Computed values

GFN1-xTB (tight binding) gives lonsdaleite germanium a volume of 24.3 Å³/atom. Measurements on Ge (Fd-3m) find a volume of 22.63 Å³/atom (298 K, diffraction). PBE+D3(BJ) predicts that hexagonal VBiC2 (P6_3mc) ((0001)-plane biaxial strain: +2.4%) has a strain normal to the (0001) plane of -2.996 %. vdW-DF-cx predicts that cubic SnPtMgLi (F-43m) has a density of states within about 0.2 eV of the Fermi level of 0.273 states/eV per atom, a mean Fermi velocity of 9.682 10⁵ m/s, a shear modulus (Hill average) of 42.33 GPa, a Young's modulus (Hill average) of 109.5 GPa, an elastic constant C11 of 114.7 GPa and an elastic constant C12 of 74.96 GPa. PBEsol predicts that tetragonal Ge2TiSnO6 (P4mm) has an electron effective mass of 0.48 m_e. HSE06@PBE gives tetragonal Zn2Na2O3 (P4_32_12) ((100)-plane biaxial strain: -1%) a calculated band gap of 3.02 eV. SevenNet-l3i5 (machine-learned potential) predicts that LaYO3 (P3m1) (remark: without LO-TO splitting) has a highest zone-center phonon of 475 cm-1. PBEsol predicts that rhombohedral VZr4C5 (R-3m) (under biaxial strain of +1.5% in the (0001) plane, other dimensions fixed) has a calculated band gap of 0.00 eV. HSE06@PBE predicts that tetragonal Sr2H2ClBr (P4mm) (under 8 GPa) has a calculated band gap of 4.44 eV. PBE0@PBE gives monoclinic ordered SnSe1.5S0.5 (Cm) a calculated smallest direct gap of 2.107 eV. PBE gives tetragonal ZnCd2MgTe4 (I-4) a lowest optical phonon at the zone centre (negative if imaginary) of 41.07 cm⁻¹. PBEsol gives rhombohedral Hf3N2 (R3m) ((10-10)-plane biaxial strain: -0.8%) a volume of 13.5 Å³/atom. WC predicts that cubic WSi2 (tungsten disilicide) (Fm-3m) has a density of states within about 0.2 eV of the Fermi level of 0.823 states/eV per atom.